DFT results

rhombohedral Fe4RuSi5 (R-3m, no. 166) | PBEsol | shear modulus: 115 GPa | Young's modulus: 301 GPa
D1a Ni4W | r²SCAN | shear modulus: 106 GPa | Young's modulus: 279 GPa; vs measured: Ni4W (alloy, Fm-3m): Young's modulus = 253 GPa (film, nanoindentation)
rhombohedral Fe2MnO6Ti (R3, no. 146) | r2SCAN+U | shear modulus: 81 GPa | Young's modulus: 212 GPa
trigonal InN2Y (P3m1, no. 156) | r²SCAN | shear modulus: 59 GPa | Young's modulus: 155 GPa
orthorhombic Al2Ge4Mo3 (C222, no. 21) | r²SCAN | shear modulus: 124 GPa | Young's modulus: 301 GPa
rhombohedral InSbSn2 (R3m, no. 160) | r²SCAN | shear modulus: 24 GPa | Young's modulus: 60 GPa
orthorhombic Ba3IrO9Sc2 (Immm, no. 71) | r²SCAN | shear modulus: 88 GPa | Young's modulus: 218 GPa
tetragonal AlGeO6Ta (P4_2nm, no. 102) | r²SCAN | shear modulus: 140 GPa | Young's modulus: 353 GPa